Calculated properties

Cu2InAlSe4 (I-4), -3% uniaxial strain along [100] / PBEsol (remark: doubtful: the gap is so narrow that the bands may be inverted) / directionally averaged hole effective mass (harmonic mean): 0.101 m_e
Bi2BrICl4, freestanding sheet / GLLB-SC / directionally averaged hole effective mass (harmonic mean): 3.442 m_e
W2Mo2SeTe7 (P3m1), -2% biaxial strain in the (0001) plane / optB88-vdW / directionally averaged hole effective mass (harmonic mean): 0.713 m_e / E_strain: 10.50 meV per atom / average in-plane stress (tensile positive): -3.277 GPa
YGaAl2N4 (P-42m, no. 111), under +5.4% shear between [110] and [001] / revPBE / directionally averaged hole effective mass (harmonic mean): 1.815 m_e
Sr2HfSnO6 (I4/m) / revTPSS (remark: doubtful) / directionally averaged hole effective mass (harmonic mean): 1.964 m_e
Al3PAs2 (P3m1, no. 156), +1.5% isotropic strain within the (11-20) plane / PBE / directionally averaged hole effective mass (harmonic mean): 0.278 m_e / E_strain: 4.707 meV per atom / average in-plane stress (tensile positive): 2.226 GPa
ordered GeS0.5Se0.5 (Pmn2_1, no. 31) / PBE / directionally averaged hole effective mass (harmonic mean): 0.306 m_e
ferroelectric orthorhombic ZrO2, +2% biaxial strain in (001), no Poisson relaxation / PBEsol / directionally averaged hole effective mass (harmonic mean): 1.906 m_e / E_strain: 13.36 meV per atom / average in-plane stress (tensile positive): 8.919 GPa
ordered Ge0.0625Si0.9375 (Amm2, no. 38) / optB88-vdW / directionally averaged hole effective mass (harmonic mean): 0.223 m_e
B3Sb2As (Imm2, no. 44), -0.75% isotropic strain within the (001) plane / LDA / directionally averaged hole effective mass (harmonic mean): 0.230 m_e / E_strain: 1.454 meV per atom / average in-plane stress (tensile positive): -1.965 GPa
rutile HfO2 (P42/mnm), +3% uniaxial strain along [110], other dimensions held / GLLB-SC / directionally averaged hole effective mass (harmonic mean): 2.395 m_e
HfTiC2O8 (I-4m2), at 1.5 GPa / PBEsol / directionally averaged hole effective mass (harmonic mean): 2.030 m_e
Tl3SbS3 (R3m), +6.75% shear strain between [0001] and [1-100] / PBE / directionally averaged hole effective mass (harmonic mean): 0.346 m_e; vs experimental value: unstrained Tl3SbS3 (R3m): hole mass = 0.196 m_e (light holes, 10 K, from exciton line shapes in wavelength-modulated reflection)
ordered Cd0.2Zn0.8S (P3m1, no. 156), -2% isotropic strain within the (0001) plane / mBJ / directionally averaged hole effective mass (harmonic mean): 0.850 m_e
InGa2AlO6 (Cm, no. 8), +3% [010] uniaxial strain, lateral dimensions fixed / LDA (remark: doubtful) / directionally averaged hole effective mass (harmonic mean): 0.883 m_e
BaPb2As2O8 (P1, no. 1) / GLLB-SC / directionally averaged hole effective mass (harmonic mean): 1.839 m_e
Sn2Pb2SeTe3 (Pm, no. 6) / r2SCAN / directionally averaged hole effective mass (harmonic mean): 0.223 m_e
GeC7 (P-43m, no. 215) / PBE / directionally averaged hole effective mass (harmonic mean): 0.351 m_e
Sc2BiFeO6 (R3) / PBEsol (remark: doubtful) / directionally averaged hole effective mass (harmonic mean): 2.393 m_e
LaYNb2O8 (C2, no. 5) / optB88-vdW (remark: doubtful) / directionally averaged hole effective mass (harmonic mean): 1.775 m_e
SrPbTi2O6 (P4/mmm), -0.75% biaxial strain in the (001) plane / PBE (remark: doubtful) / directionally averaged hole effective mass (harmonic mean): 1.467 m_e
ordered MgTe0.25Se0.75 (R3m, no. 160) / LDA / directionally averaged hole effective mass (harmonic mean): 0.446 m_e
ScGe2SbTe5 (P3m1, no. 156) / LDA / directionally averaged hole effective mass (harmonic mean): 0.160 m_e
Ge3Si3N8 (P31c), +2% biaxial strain in the (0001) plane / r2SCAN / directionally averaged hole effective mass (harmonic mean): 1.303 m_e / average in-plane stress (tensile positive): 8.585 GPa